CsGdZnTe₃ (space group Cmcm), on the r2SCAN+rVV10 structure
functional: B3LYP
calculated band-gap energy: 2.57 eV
measured: optical gap = 2.13 eV (at an unstated temperature, by optical absorption, on a single crystal)

K₃SmAs₂S₈ (space group C2/c), on the r2SCAN+rVV10 structure
functional: r2SCANh
remark: 4f levels left out
calculated band-gap energy: 2.68 eV
measured: band gap = 2.2 eV (UV/vis/NIR spectroscopy)

NbI5 (space group P-1), on the r2SCAN+rVV10 structure
functional: PBEsol with its own U and V
calculated band-gap energy: 1.00 eV
measured: NbI5 (phase not stated): band gap = 1.0 eV

rutile-type NiF₂
functional: HSEsol
calculated band-gap energy: 5.73 eV
measured: band gap = 9.0 eV

chernovite (YAsO₄), on the r2SCAN structure
functional: r2SCAN with its own U and V
calculated band-gap energy: 4.87 eV

AlCl₃ (space group C2/m)
functional: r2SCANh
calculated band-gap energy: 6.78 eV

In2BP3O12 (space group P63/m)
functional: vdW-DF2
calculated band-gap energy: 3.47 eV

K₃Cu₃Th₂S₇ (space group Cmcm), on the r2SCAN structure
functional: CAM-B3LYP
calculated band-gap energy: 5.15 eV
measured: optical gap = 2.49 eV (at an unstated temperature, by optical spectroscopy)

LiGdF4 (space group I41/a)
functional: r2SCAN0
calculated band-gap energy: 11.37 eV

AgAuTe4 (space group P2/c)
functional: optB86b-vdW
calculated band-gap energy: 0.00 eV
measured: band gap = 0 eV (metallic, no gap)

russellite Bi₂WO₆
functional: HSE06, corrected for spin-orbit coupling
calculated band-gap energy: 3.52 eV

Cs₂Hg₃S₄ (space group Ibam)
functional: rVV10
calculated band-gap energy: 1.56 eV
measured: optical gap = 2.8 eV (roughly, at an unstated temperature)

K2Mg(CO3)2 (space group R-3m)
functional: rev-vdW-DF2
calculated band-gap energy: 4.08 eV

Bi₃(TeO₆)(BO₃) (space group P6₃)
functional: DFT-PBEsol
calculated band-gap energy: 2.71 eV

La₂ZrS₅ (space group Pnma)
functional: LAK
calculated band-gap energy: 1.69 eV

Pb3O4 (space group P42/mbc), on the r2SCAN structure
functional: DD-r2SCANH with spin-orbit coupling
calculated band-gap energy: 2.59 eV
measured: band gap = 2.1 eV (n-type)

Ga₄SnS₇ (space group Pc), on the r2SCAN structure
functional: G0W0 from r2SCAN
calculated band-gap energy: 3.75 eV
measured: band gap = 3.1 eV

YbTe (space group Fm-3m), on the r2SCAN+rVV10 structure
functional: PBEsol-1/2
calculated band-gap energy: 0.95 eV
measured: band gap = 2.0 eV

Ti₃O₅(OH)₂ (space group C2/m)
functional: hybrid DFT (HSE06)
calculated band-gap energy: 4.91 eV
measured: Ti3O5(OH)2 (layered trititanate, C2/m): band gap = 3.65 eV (nanostructure, UV-vis diffuse reflectance)

LiBa₄Ga₅Se₁₂ (space group P-42₁c), on the r2SCAN+rVV10 structure
functional: DD-r2SCANH with spin-orbit coupling
calculated band-gap energy: 3.35 eV

CuFeS2 (space group I-42d), on the r2SCAN structure
functional: HISS
calculated band-gap energy: 2.05 eV
measured: band gap = 0.53 eV

LuCd₄O(BO₃)₃ (space group Cm), on the r2SCAN structure
functional: DD-RSH-CAM with spin-orbit coupling
calculated band-gap energy: 5.30 eV

antifluorite K₂S
functional: DFT (r2SCAN)
calculated band-gap energy: 2.75 eV

Cs₂CuNbSe₄ (space group Fddd)
functional: B3LYP
calculated band-gap energy: 2.97 eV